Calculated properties

La3YO8 in No. 8, on the lattice of YLu3O8 by SOGGA11-X => calculated bandgap energy 7.45 eV
cubic perovskite SrFeO3 in No. 221, +3% biaxial strain in the (110) plane, other dimensions held by HSE06 hybrid DFT => calculated bandgap energy 0.00 eV [measured: SrFeO3 (Pm-3m): band gap = 0.0 eV (film, ellipsometry)]
ordered Y2Se2.5S0.5 in No. 2 by HSE06 hybrid DFT => calculated bandgap energy 2.12 eV
ordered Ga0.4Al0.6Sb in No. 160 by r²SCAN0 => calculated bandgap energy 2.00 eV